Simulation summary

compound; symmetry; functional; volumetric mass density [g/cm^3]; mean distance to the closest neighbouring atom [Å]; a-axis lattice constant [Å]; mean distance d_avg of the 12 nearest atoms from the Sr site [Å]; experiment
Sr; Fm-3m; DFT (PBEsol); 2.805; 4.186; 5.920; 4.186; density = 2.54 g/cm³ (at STP), a = 6.085 Å (diffraction)